Calculated properties

As measured, Ba3W2O9 (R-3c) has a = 10.14, c = 13.973 Å (Cs3Tl2Cl9 type, neutron powder diffraction). Ba3W2O9 (R-3c) was studied in DFT (LDA), where its lattice parameter a equals 10.02 Å, its unit-cell edge length c equals 13.69 Å, its mass per unit volume equals 7.723 g/cm3, its mean nearest-neighbor separation equals 2.079 Å, its minimum first-shell distance around O equals 1.817 Å and its maximum distance from O to its first-shell neighbors equals 2.067 Å. Within PBE+D3(BJ), SnPtS₂Se₂ (Pm, monoclinic) is found to have a lattice parameter a of 6.415 Å, a b-axis lattice constant of 3.709 Å, a unit-cell edge length c of 10.81 Å, a mass per unit volume of 6.919 g/cm3, a mean nearest-neighbor separation of 2.540 Å and an angle between the a and c axes of the conventional cell of 90.04 °. Within DFT-PBE, TaNbO₅ (Pmm2, orthorhombic) (under uniaxial strain of -1% in the [001] direction) is found to have a lattice parameter a of 3.859 Å, a b-axis lattice constant of 13.10 Å, a unit-cell edge length c of 3.912 Å, a mass per unit volume of 5.943 g/cm3, a mean nearest-neighbor separation of 1.896 Å and a minimum first-shell distance around Ta of 1.875 Å. Within rev-vdW-DF2, Cu2SnHfO4 (Cm) is found to have a lattice parameter a of 5.631 Å, a b-axis lattice constant of 5.413 Å, a unit-cell edge length c of 7.296 Å, a mass per unit volume of 7.441 g/cm3, a mean nearest-neighbor separation of 2.103 Å and an angle between the a and c axes of the conventional cell of 101.5 °. Within DFT-PBE, Zr₃Co₈Al (R3m, rhombohedral) is found to have a lattice parameter a of 4.836 Å and a unit-cell edge length c of 23.71 Å. Within DFT-PBE, Sc₂InAl₂N₅ (R3̄m, rhombohedral) is found to have a lattice parameter a of 3.104 Å, a unit-cell edge length c of 38.10 Å, a mass per unit volume of 5.151 g/cm3, a mean nearest-neighbor separation of 2.166 Å, a minimum first-shell distance around N of 2.107 Å and a maximum distance from N to its first-shell neighbors of 2.314 Å. In experiments on ScAlO3 (perovskite, Pnma) at ambient pressure, the density is 4.28 g/cm³. ScAlO3 (R32) (at 4 GPa) was studied in DFT-PBEsol, where its lattice parameter a equals 5.042 Å, its unit-cell edge length c equals 13.46 Å, its mass per unit volume equals 4.032 g/cm3, its mean nearest-neighbor separation equals 1.943 Å, its minimum first-shell distance around Al equals 1.898 Å and its maximum distance from Al to its first-shell neighbors equals 1.981 Å. TiVO₄ (Cmmm, orthorhombic) (under biaxial strain of +1% in the (001) plane) was studied in DFT-PBE, where its lattice parameter a equals 6.583 Å, its b-axis lattice constant equals 6.644 Å, its unit-cell edge length c equals 2.889 Å, its mass per unit volume equals 4.279 g/cm3, its mean nearest-neighbor separation equals 1.936 Å and its minimum first-shell distance around O equals 1.927 Å. ZnSiCl₆ (R3̄, rhombohedral) was studied in DFT-r2SCAN, where its lattice parameter a equals 5.946 Å, its unit-cell edge length c equals 16.06 Å, its mass per unit volume equals 3.102 g/cm3 and its mean nearest-neighbor separation equals 2.258 Å. In the lab, IrSi (Pnma) shows a = 5.546 Å (powder, on the paper's own axes) and a density of 13.065 g/cm³ (X-ray). Within DFT-r2SCAN, MnP-type IrSi (Pnma) is found to have a lattice parameter a of 5.551 Å, a b-axis lattice constant of 3.252 Å, a unit-cell edge length c of 6.282 Å, a mass per unit volume of 12.90 g/cm3, a mean nearest-neighbor separation of 2.409 Å and a minimum first-shell distance around Si of 2.409 Å. Experiment gives unstrained CdSe (P63mc) a = 4.299, c = 7.015 Å (300 K) and a density of 5.66 g/cm³. Within DFT-PBEsol, wurtzite CdSe (P63mc) (+1.5% uniaxial strain along [0001]) is found to have a lattice parameter a of 4.275 Å, a unit-cell edge length c of 7.118 Å, a mass per unit volume of 5.641 g/cm3, a mean nearest-neighbor separation of 2.632 Å, a minimum first-shell distance around Se of 2.632 Å and a maximum distance from Se to its first-shell neighbors of 2.644 Å. Within DFT-PBEsol, CuMg₄As₃ (P6̄m2, hexagonal) is found to have a lattice parameter a of 4.386 Å, a unit-cell edge length c of 10.11 Å, a mass per unit volume of 3.802 g/cm3 and a mean nearest-neighbor separation of 2.644 Å. Sb2SeTe2 (R3m) (+2% uniaxial strain along [11-20]) was studied in r²SCAN+D3(BJ), where its lattice parameter a equals 4.197 Å, its unit-cell edge length c equals 29.91 Å, its mass per unit volume equals 6.230 g/cm3, its mean nearest-neighbor separation equals 2.938 Å, its minimum first-shell distance around Sb equals 2.796 Å and its maximum distance from Sb to its first-shell neighbors equals 3.182 Å. HfNb₂Mo₃N₆ (P3m1, trigonal) (under uniaxial strain of +3% in the [11̄00] direction) was studied in DFT-r2SCAN, where its lattice parameter a equals 2.970 Å, its unit-cell edge length c equals 17.17 Å, its mass per unit volume equals 9.511 g/cm3, its mean nearest-neighbor separation equals 2.209 Å, its minimum first-shell distance around Mo equals 2.191 Å and its maximum distance from Mo to its first-shell neighbors equals 2.225 Å. When MnSb2S4 (C2/m) is measured, a = 12.747, b = 3.799, c = 15.106 Å (single crystal, single-crystal X-ray diffraction, on the paper's own axes). When unstrained MnSb2S4 (Pnma) is measured, the density is 4.512 g/cm³ (single crystal, 295 K, X-ray density, single-crystal X-ray diffraction). Within r²SCAN+rVV10, monoclinic MnSb₂S₄ (under biaxial strain of +0.75% in the (001) plane) is found to have a lattice parameter a of 12.66 Å, a b-axis lattice constant of 3.830 Å, a unit-cell edge length c of 14.94 Å, a mass per unit volume of 4.292 g/cm3, a mean nearest-neighbor separation of 2.507 Å and a minimum first-shell distance around Mn of 2.490 Å. CaPb₂ (P6₃/mmc, hexagonal) (under biaxial strain of -1% in the (0001) plane) was studied in DFT-r2SCAN, where its lattice parameter a equals 5.415 Å, its unit-cell edge length c equals 7.516 Å, its mass per unit volume equals 7.910 g/cm3, its mean nearest-neighbor separation equals 3.286 Å, its minimum first-shell distance around Ca equals 3.522 Å and its maximum distance from Ca to its first-shell neighbors equals 3.785 Å. In experiments on unstrained TiFe2 (C14 (MgZn2 type), P63/mmc), a = 4.769 Å (298 K). C14 Laves phase TiFe₂ (under biaxial strain of -4.5% in the (0001) plane) was studied in DFT-PBEsol, where its lattice parameter a equals 4.447 Å, its unit-cell edge length c equals 7.955 Å, its mass per unit volume equals 7.778 g/cm3, its mean nearest-neighbor separation equals 2.362 Å, its minimum first-shell distance around Ti equals 2.626 Å and its maximum distance from Ti to its first-shell neighbors equals 2.873 Å. Hf₂NiCu (Amm2, orthorhombic) (under biaxial strain of +0.8% in the (010) plane) was studied in DFT-PBEsol, where its lattice parameter a equals 4.098 Å, its b-axis lattice constant equals 3.191 Å, its unit-cell edge length c equals 9.893 Å, its mass per unit volume equals 12.30 g/cm3, its mean nearest-neighbor separation equals 2.623 Å and its minimum first-shell distance around Hf equals 2.675 Å. Within DFT-r2SCAN, HfWN2 (P-6m2) (at 4 GPa) is found to have a lattice parameter a of 2.930 Å, a unit-cell edge length c of 5.758 Å, a mass per unit volume of 15.14 g/cm3 and a mean nearest-neighbor separation of 2.176 Å. Within DFT-PBE, PdNi3GeSi3 (Pm) (at 4 GPa) is found to have a lattice parameter a of 5.335 Å, a b-axis lattice constant of 3.362 Å, a unit-cell edge length c of 5.806 Å, a mass per unit volume of 7.006 g/cm3, a mean nearest-neighbor separation of 2.328 Å and a minimum first-shell distance around Pd of 2.363 Å. HfNbV2O8 (C2/m) (+1.2% biaxial strain in the (100) plane) was studied in DFT-PBE, where its lattice parameter a equals 9.237 Å, its b-axis lattice constant equals 6.227 Å, its unit-cell edge length c equals 4.751 Å, its mass per unit volume equals 6.092 g/cm3, its mean nearest-neighbor separation equals 2.000 Å and its minimum first-shell distance around Nb equals 1.995 Å. Within rev-vdW-DF2, PbZnSe₂ (P6̄m2, hexagonal) (at a pressure of 1.5 GPa) is found to have a lattice parameter a of 4.008 Å, a unit-cell edge length c of 16.81 Å, a mass per unit volume of 6.115 g/cm3, a mean nearest-neighbor separation of 2.558 Å, a minimum first-shell distance around Pb of 2.809 Å and a maximum distance from Pb to its first-shell neighbors of 2.809 Å. In the lab, GdMn2Ge2 (I4/mmm) shows a = 4.031, c = 10.9 Å (ThCr2Si2 type, powder, X-ray diffraction). Within DFT-PBE, GdMn2Ge2 (I4/mmm) is found to have a lattice parameter a of 3.957 Å, a unit-cell edge length c of 10.89 Å, a mass per unit volume of 8.032 g/cm3 and a mean nearest-neighbor separation of 2.562 Å. Within DFT-PBE, MgZn₄O₅ (R3̄m, rhombohedral) is found to have a lattice parameter a of 3.057 Å, a unit-cell edge length c of 37.38 Å, a mass per unit volume of 6.026 g/cm3, a mean nearest-neighbor separation of 2.154 Å, a minimum first-shell distance around Zn of 2.165 Å and a maximum distance from Zn to its first-shell neighbors of 2.176 Å. La₃ScO₆ (R3̄, rhombohedral) was studied in DFT-PBE, where its lattice parameter a equals 10.03 Å, its unit-cell edge length c equals 11.50 Å, its mass per unit volume equals 5.542 g/cm3 and its mean nearest-neighbor separation equals 2.236 Å. Within DFT-PBEsol, HgPb2Sn (Cm) (at 4.5 GPa) is found to have a lattice parameter a of 5.928 Å, a b-axis lattice constant of 3.301 Å, a unit-cell edge length c of 10.53 Å, a mass per unit volume of 11.95 g/cm3, a mean nearest-neighbor separation of 3.109 Å and a minimum first-shell distance around Pb of 3.120 Å. Ta₂Nb₄AsP₅ (Cm, monoclinic) (under uniaxial strain of +1% in the [001] direction) was studied in DFT-PBE, where its lattice parameter a equals 11.93 Å, its b-axis lattice constant equals 3.340 Å, its unit-cell edge length c equals 10.23 Å, its mass per unit volume equals 8.191 g/cm3, its mean nearest-neighbor separation equals 2.547 Å and its minimum first-shell distance around P equals 2.532 Å. Within DFT-PBEsol, TiZrC2 (P4/mmm) is found to have a lattice parameter a of 3.191 Å, a unit-cell edge length c of 4.492 Å, a mass per unit volume of 5.922 g/cm3 and a mean nearest-neighbor separation of 2.246 Å. In experiments on SrFeO3 (perovskite, Pm-3m), a = 3.85 Å and the density is 5.488 g/cm³ (from unit-cell volume). Within DFT-PBE, cubic perovskite SrFeO₃ (AFM, alternating (001) planes) is found to have a lattice parameter a of 3.856 Å, a mass per unit volume of 5.547 g/cm3 and a mean nearest-neighbor separation of 2.083 Å. In experiments on HfTiO4 (Pbcn), the density is 7.21 g/cm³. Within DFT-PBEsol, HfTiO₄ (C2/m, monoclinic) is found to have a lattice parameter a of 10.80 Å, a b-axis lattice constant of 3.918 Å, a unit-cell edge length c of 7.693 Å, a mass per unit volume of 6.327 g/cm3, a mean nearest-neighbor separation of 1.945 Å and an angle between the a and c axes of the conventional cell of 110.6 °. Within DFT-PBE, BiFe₂AlO₆ (R3, rhombohedral) is found to have a lattice parameter a of 5.259 Å, a unit-cell edge length c of 14.14 Å, a mass per unit volume of 6.527 g/cm3, a mean nearest-neighbor separation of 1.983 Å, a minimum first-shell distance around Al of 1.956 Å and a maximum distance from Al to its first-shell neighbors of 1.967 Å. Within PBE+D3(BJ), Mo2S3Se (P-3m1) (+1% biaxial strain in the (0001) plane) is found to have a lattice parameter a of 3.211 Å, a unit-cell edge length c of 24.40 Å, a mass per unit volume of 5.596 g/cm3, a mean nearest-neighbor separation of 2.428 Å, a minimum first-shell distance around Mo of 2.404 Å and a maximum distance from Mo to its first-shell neighbors of 2.523 Å.